MgSbSe₂I (C2/m), -0.8% strain applied along the [100] axis
functional: HISS
calculated band gap: 2.17 eV

VZnCaO₄ (Imma)
functional: AM05
calculated band gap: 0.00 eV

Ga4Al2P3As3 (P-4m2)
functional: DFT-r2SCAN
calculated band gap: 1.56 eV

AgYOSe (P4/nmm)
functional: WC
calculated band gap: 1.01 eV

MnIrCaSi₂ (I4̄m2)
functional: PBEsol+DMFT
calculated band gap: 0.00 eV

Pd₃NbMg₂ (P4/mmm), (100) in-plane biaxial strain of +2%, no out-of-plane cell relaxation
functional: DFT-PBEsol
calculated band gap: 0.00 eV

Ga₄GeSb₂Se (I4̄2m)
functional: DFT-HSE06
calculated band gap: 0.62 eV

MnYSi (P4/nmm)
functional: HSEsol
calculated band gap: 0.00 eV

VNbMgO₂F₈ (Cm)
functional: HSE06+D3(BJ)
calculated band gap: 4.79 eV

AuNCO (Cmcm)
functional: evGW0@r2SCAN
calculated band gap: 2.53 eV

Zn₂Co₂Ge (P3̄m1)
functional: DFT-PBEsol
calculated band gap: 0.00 eV

ordered CsCaAs₀.₅Sb₀.₅ (P4mm)
functional: PBEsol+D3(BJ)
calculated band gap: 1.68 eV

SnPdCa (P4/nmm), at the lattice parameters of CaNiSn
functional: DFT (LDA)
calculated band gap: 0.00 eV

AuAgN₄Te₂ (P1̄), -0.75% strain applied along the [010] axis
functional: rVV10
calculated band gap: 0.43 eV

NbMnRuIr (F-43m), -0.5% biaxial strain in the (111) plane
functional: DFT-HSE06
calculated band gap: 0.00 eV

AgYSSe (Cmm2)
functional: DFT-r2SCAN
calculated band gap: 1.33 eV

TlLaS₂ (R3m)
functional: vdW-DF2
calculated band gap: 2.06 eV

Zr3Se2S (R32)
functional: DFT-HSE06
calculated band gap: 0.00 eV

AlHf₂N (P6₃/mmc), at the lattice parameters of Ti₂AlN
functional: DFT-r2SCAN
calculated band gap: 0.00 eV

Ga₂Ni₉Ge (P3̄m1)
functional: r2SCAN+rVV10
calculated band gap: 0.00 eV

TiP-type zirconium monoarsenide, P63/mmc symmetry prior to optimization
functional: DFT-HSE06
calculated band gap: 0.00 eV
measured: band gap = 0 eV (metallic, no gap)

PbLaSbO₆ (P312), (112̄0) in-plane biaxial strain of +2%
functional: DFT-HSE06
calculated band gap: 3.64 eV

GaPd₈ (I4/mmm)
functional: HSE12
calculated band gap: 0.00 eV

NiSe₆IBr (P1)
functional: SCAN
calculated band gap: 0.71 eV

Co₆TiZr₂Sc₃ (Cmmm), (001) in-plane biaxial strain of +1.2%
functional: DFT-r2SCAN
remark: doubtful
calculated band gap: 0.00 eV

Ba2SrTe3 (P-3m1)
functional: DFT (LDA)
calculated band gap: 1.98 eV

AuPtLa₂ (P4/mmm)
functional: DFT-r2SCAN
calculated band gap: 0.00 eV

perovskite lanthanum indate
functional: DFT-HSE06
calculated band gap: 4.32 eV

Ru₂YGeSi (I4mm), (001) in-plane biaxial strain of +3%
functional: DFT-HSE06
calculated band gap: 0.00 eV

chalcopyrite ZnSiAs2 (I-42d)
functional: DFT-HSE06
calculated band gap: 1.77 eV
measured: band gap = 1.7 eV (chalcopyrite, 298 K)

Hf₂Si₃C₅ (Imm2)
functional: DFT-PBEsol
calculated band gap: 0.00 eV

ScAgCuIn (F-43m), -2% biaxial strain in the (001) plane
functional: DFT (LDA)
calculated band gap: 0.00 eV